Calculations on a neutral Ag antisite on the Ga site (Ag_Ga) in AgGaSe2O8 [C2/m, monoclinic] (48-atom supercell) with HSE06 hybrid DFT yield a theoretical maximum gap around the Fermi energy of 1.724 eV, a theoretical energy gap between occupied and unoccupied states of 0.174 eV, a total magnetic moment per cell of 2 μ_B and a maximum site-projected spin moment of 0.684 μ_B.
Calculations on a neutral Na antisite on the La site (Na_La) in NaSr2LaS4 [P2/m, monoclinic] (32-atom supercell) with MN15 (remark: doubtful: the run may have ended in a false, metastable or unconverged electronic or spin state) yield a theoretical maximum gap around the Fermi energy of 2.467 eV, a total magnetic moment per cell of 0.500 μ_B and a maximum site-projected spin moment of 0.205 μ_B.
With GGA-PBEsol, we obtain for a neutral Br vacancy defect (v_Br) in NaCaClBr2 [Cmcm, orthorhombic] (30-atom supercell) a theoretical maximum gap around the Fermi energy of 3.225 eV and a theoretical energy gap between occupied and unoccupied states of 0.169 eV.
When Bi2OS2 (P4/nmm) is measured, the optical gap is 0.99 eV (from a Tauc plot that assumes a direct transition, at an unstated temperature, by diffuse reflectance, on a powder). Calculations on I substituting for S (4-fold site) in Bi2OS2 [Cmme] (1 in 12) with HSE06+D3(BJ) yield a theoretical maximum gap around the Fermi energy of 1.257 eV and a theoretical energy gap between occupied and unoccupied states of 0.000 eV.
With GGA-PBEsol, we obtain for Cs2NiAs2 [C2/c, monoclinic] a theoretical maximum gap around the Fermi energy of 0.392 eV and a theoretical energy gap between occupied and unoccupied states of 0.392 eV.
With ωB97X, we obtain for In substituting for Ga (site 3 of 3) in Ga7AlAs8 [R3] (1 in 14) (remark: doubtful: the run may have ended in a false, metastable or unconverged electronic or spin state) a theoretical maximum gap around the Fermi energy of 3.561 eV and a theoretical energy gap between occupied and unoccupied states of 3.561 eV.
Measurements on ScCuO2 (R-3m) find an optical gap of 3.88 eV (3-layer polytype, powder, UV-vis absorption spectra). Calculations on delafossite ScCuO2 [R-3m] with DD-PBE0 yield a theoretical maximum gap around the Fermi energy of 3.641 eV and a theoretical energy gap between occupied and unoccupied states of 3.641 eV.
With SCAN+rVV10, we obtain for Cs substituting for Rb in RbBrF2 [R-3m] (12.5% Cs) a theoretical maximum gap around the Fermi energy of 3.398 eV and a theoretical energy gap between occupied and unoccupied states of 3.398 eV.
Calculations on Al substituting for Ga (next to 2 As and 2 P) in InGa3PAs3 [Amm2] (1 in 12) with HISS yield a theoretical maximum gap around the Fermi energy of 1.468 eV and a theoretical energy gap between occupied and unoccupied states of 1.468 eV.
With PBEsol+D3(BJ), we obtain for As substituting for Te (site 5 of 6) in MgZn5Te6 [P3m1] (1 in 18) (remark: doubtful) a theoretical maximum gap around the Fermi energy of 1.036 eV.
With GW (G0W0 from r2SCAN), we obtain for Cs2LiBi [Cmcm] a theoretical maximum gap around the Fermi energy of 1.203 eV and a theoretical energy gap between occupied and unoccupied states of 1.203 eV.
Calculations on Sb incorporated on the Te sublattice (Sb_Te) (site 3 of 4) in BeZn3Te4 [P3m1, trigonal] (site fraction 1/16) with HSE06 hybrid DFT yield a theoretical maximum gap around the Fermi energy of 2.106 eV and a theoretical energy gap between occupied and unoccupied states of 0.000 eV.
With HSE06 hybrid DFT, we obtain for a neutral Bi vacancy defect (v_Bi) in NaLi2LaBi2 [C2/m, monoclinic] (24-atom supercell) a theoretical maximum gap around the Fermi energy of 0.536 eV and a theoretical energy gap between occupied and unoccupied states of 0.000 eV.
With revM11, we obtain for Na incorporated on the Zr sublattice (Na_Zr) in ZrGeO4 [C2/c, monoclinic] (site fraction 1/4) a theoretical maximum gap around the Fermi energy of 2.976 eV, a theoretical energy gap between occupied and unoccupied states of 0.000 eV, a total magnetic moment per cell of 3 μ_B and a maximum site-projected spin moment of 0.647 μ_B.
Calculations on In2Al5P4Sb3 [Cm, monoclinic] with r2SCAN+rVV10 yield a theoretical maximum gap around the Fermi energy of 0.729 eV and a theoretical energy gap between occupied and unoccupied states of 0.729 eV.
Calculations on Sn incorporated on the Ga sublattice (Sn_Ga) in perovskite YGaO3 [Pnma, orthorhombic] (site fraction 1/8) with r2SCAN+rVV10 yield a theoretical maximum gap around the Fermi energy of 4.133 eV and a theoretical energy gap between occupied and unoccupied states of 0.000 eV.
With RS-DDH, we obtain for Pb incorporated on the Bi sublattice (Pb_Bi) (site 2 of 2) in SrBi2HfO6 [R3, rhombohedral] (site fraction 1/6) (remark: doubtful: the run may have ended in a false, metastable or unconverged electronic or spin state) a theoretical maximum gap around the Fermi energy of 2.909 eV, a theoretical energy gap between occupied and unoccupied states of 0.000 eV, a total magnetic moment per cell of 0.500 μ_B and a maximum site-projected spin moment of 0.087 μ_B.
Calculations on delafossite CuAlO2 [R-3m, rhombohedral] with vdW-DF-cx yield a theoretical maximum gap around the Fermi energy of 2.009 eV and a theoretical energy gap between occupied and unoccupied states of 2.009 eV.
Calculations on HfSn3S5Se3 [Pm, monoclinic] with HSE06+D3(BJ) yield a theoretical maximum gap around the Fermi energy of 1.062 eV and a theoretical energy gap between occupied and unoccupied states of 1.062 eV.
Calculations on ordered In0.875Ga0.125Se0.625S0.375 [P3m1, trigonal] with HSE06+D3(BJ) yield a theoretical maximum gap around the Fermi energy of 1.124 eV and a theoretical energy gap between occupied and unoccupied states of 1.124 eV.
With HSE06 hybrid DFT, we obtain for Se substituting for O (next to 4 La) in La2Zr2O7 [Fd-3m] (1 in 28) a theoretical maximum gap around the Fermi energy of 5.252 eV and a theoretical energy gap between occupied and unoccupied states of 5.252 eV.
Calculations on Li2MgRuO4 [P2/m, monoclinic] with HSE12s (remark: doubtful) yield a theoretical maximum gap around the Fermi energy of 2.487 eV.
Calculations on Ag incorporated on the Si sublattice (Ag_Si) in Ba3SiO5 [I4/mcm, tetragonal] (site fraction 1/4) with mBEEF yield a theoretical maximum gap around the Fermi energy of 3.192 eV and a theoretical energy gap between occupied and unoccupied states of 0.000 eV.
Calculations on C incorporated on the N sublattice (C_N) (1-fold site) in LiN3 [R-3m, rhombohedral] (site fraction 1/24) with RS-DDH yield a theoretical maximum gap around the Fermi energy of 3.203 eV, a theoretical energy gap between occupied and unoccupied states of 0.000 eV, a total magnetic moment per cell of 1 μ_B and a maximum site-projected spin moment of 0.449 μ_B.